Simulation summary

When zinc-blende TiC (F-43m) is calculated with WC, the effective mass of electrons is 0.50 mₑ. When the yttrium indium nitride Y2In3N5 (R-3m, No. 166) is calculated with MACE-MPA-0 (machine-learned potential) (remark: without LO-TO splitting), the highest Γ-point phonon frequency is 482 cm^-1. We ran r²SCAN on VO2(R) and found that its length of lattice vector a is 4.569 angstrom, its length of lattice vector c is 2.773 angstrom, its calculated density is 4.757 g/cm3, its mean nearest-neighbor separation is 1.903 angstrom, its d_min(V–first shell) is 1.903 angstrom and its d_max from V to its first coordination shell is 1.927 angstrom. When it is measured, a = 4.53, c = 2.869 Å (rutile, tetragonal high-temperature phase) and the density is 4.65 g/cm³ (tetragonal, theoretical density). When the hafnium tin platinum selenide HfSnPtSe6 (P3m1, No. 156) is calculated with LDA, the V/N is 23 A^3/atom. We ran HSE on ordered Hf0.75Ti0.25S2 (P-4m2, No. 115) and found that its theoretical band-gap energy is 1.2 eV. When the yttrium gallium nitride YGaN2 (P3m1, No. 156) (ε_biax = -1.2% in the (0001) plane) is calculated with LDA (VWN) (remark: doubtful: it includes the strain energy of another functional's geometry), the total energy per atom referenced to zero strain is -1.565 meV/atom. We ran GGA-PBEsol on Ge2ZrSnO6 (R3m, No. 160) (at p = 3 GPa) (remark: without LO-TO splitting) and found that its highest Γ-point phonon frequency is 801 cm^-1. When the dysprosium vanadium germanide Dy4VGe3 (I4/mcm, No. 140) is calculated with GGA-PBE, the V/N is 22 A^3/atom. When Ca2AsCl (P3m1) (+3% biaxial strain in the (0001) plane, other dimensions held) is calculated with PET-MAD-S 1.6 (machine-learned potential), the total energy per atom referenced to zero strain is 13.34 meV/atom and the average in-plane stress (tensile positive) is 2.234 GPa. We ran PBE+D3(BJ) on SiPI (Ima2) (remark: without LO-TO splitting) and found that its highest Γ-point phonon frequency is 569 cm^-1. We ran MACE-MPA-0+D3(BJ) (machine-learned potential) on omeiite (OsAs2) and found that its Voigt–Reuss–Hill shear modulus is 138.5 GPa, its Hill-averaged Young's modulus is 342.9 GPa, its polycrystalline Poisson's ratio ν (Hill average) is 0.238, its v_L (polycrystal) is 5.986 km s⁻¹, its transverse acoustic velocity v_T in polycrystalline form is 3.512 km s⁻¹ and its Debye temperature Θ_D from the average sound velocity is 453.0 K. We ran LDA on CuIn4GaS8 (F-43m) (+1% biaxial strain in the (111) plane) and found that its theoretical band-gap energy is 0.0 eV. When β-WB (uniaxial [001] strain of +1.5%) is calculated with MACE-MPA-0 (machine-learned potential), the V/N is 10 A^3/atom. When unstrained WB (I41/amd) is measured, the volume is 10.27 Å³/atom (diffraction). When Ge (Ia-3) (-3% biaxial strain in the (111) plane) is calculated with GGA-PBEsol, the V/N is 20 A^3/atom. Experiment gives unstrained Ge (Fd-3m) a volume of 22.64 Å³/atom (298 K, diffraction). When the lead hafnium titanium oxide Pb2HfTiO6 (R3m, No. 160) (ε_biax = +1.5% in the (11-20) plane) is calculated with GGA-PBEsol, the V/N is 13 A^3/atom. When MnIr3 (Cmcm) (+2% biaxial strain in the (001) plane) is calculated with GGA-PBEsol, the V/N is 14 A^3/atom.